PBEsol gives MgCd2S2Te (P3m1) (biaxially strained by +4.5% in the (0001) plane, cell otherwise fixed) (remark: without LO-TO splitting) a highest zone-center phonon of 277 cm-1.
SOGGA gives tetragonal YC2 (I4/mmm) (biaxially strained by +2% in the (001) plane, cell otherwise fixed) (remark: without LO-TO splitting) a highest zone-center phonon of 1641 cm-1.
HSE06 gives rock-salt ZnO (under uniaxial strain of +1% in the [001] direction, other dimensions fixed) (remark: without LO-TO splitting) a highest zone-center phonon of 237 cm-1. As measured, unstrained ZnO (P63mc) has a highest zone-centre phonon of 551.7 cm⁻¹ (single crystal, 10 K, inelastic neutron scattering).
r2SCAN predicts that ordered Mg0.4Cd0.4Hg0.2Te (Imm2) (remark: without LO-TO splitting) has a highest zone-center phonon of 252 cm-1.
rev-vdW-DF2 gives Ca2BiSb2 (Immm) (-2.4% (100) biaxial strain) (remark: without LO-TO splitting) a highest zone-center phonon of 192 cm-1.
PBEsol gives CsLiTe (Pnma) (remark: without LO-TO splitting) a highest zone-center phonon of 373 cm-1.
r2SCAN gives Au4Co3 (I4/mmm) (remark: doubtful: it relaxed to a cell whose proportions differ from the given one's by over 8%; without LO-TO splitting) a highest zone-center phonon of 267 cm-1.
HSE06 predicts that monoclinic Ag2CO3 (shear strain of +1.5% between the [001] and [010] directions) (remark: without LO-TO splitting) has a highest zone-center phonon of 1561 cm-1.